Calculated properties

We ran LDA on CuNiMg [Imma] (remark: doubtful: it includes the strain energy of another functional's geometry) and found that its E_form is -0.17 eV atom⁻¹.
We ran HSE06 on ordered Sr₀.₅Ba₀.₅Br [R3̄m] and found that its mean density of states in a window of roughly ±0.2 eV centred on E_F is 0.420 states/eV per atom, its avg. Fermi velocity v_F is 3.103 10⁵ m/s, its Voigt–Reuss–Hill shear modulus is 5.07 GPa, its modulus of elasticity (Hill average) is 13.75 GPa, its elastic modulus C11 is 23.04 GPa and its elastic modulus C12 is 10.30 GPa.
We ran r²SCAN+SOC on Ag₃Si [P6₃/mmc] and found that its mean atomic volume is 16.7 A^3/atom.
We ran PBEsol on Ca2Al3 [Fdd2] and found that its room-temperature resistivity is 53.4 μΩ·cm.
We ran rVV10 on RuHfIBr₅ [Cm] (remark: doubtful: the cell and its end members may not have kept one structure) and found that its energy of mixing ΔE_mix (reference states: HfRuI₆ and HfRuBr₆, both in space group P3̄1m) is 1.190 meV per atom.
We ran r2SCAN on Sn3Si5GeC3 [Cm] (+3% biaxial strain in the (001) plane) and found that its mean atomic volume is 19.2 A^3/atom.
We ran r2SCAN on Pb₂TlKCl₆ [R3] (biaxial ε_∥ = +2%, (101̄0) plane) and found that its unit cell dimension c is 19.50 Å, its mass density is 4.260 g/cm^3, its mean nearest-neighbour distance is 2.928 Å, its shortest K–X distance (X in the first shell) is 3.151 Å, its maximum first-shell K–neighbour separation r_max is 3.242 Å and its out-of-plane strain ε_⊥ for the (101̄0) orientation is -2.551 %.
When L12 PtFe₃ is calculated with MS-B86bl, the mean atomic volume is 12.9 A^3/atom. As measured, it has a volume of 14.49 Å³/atom (diffraction).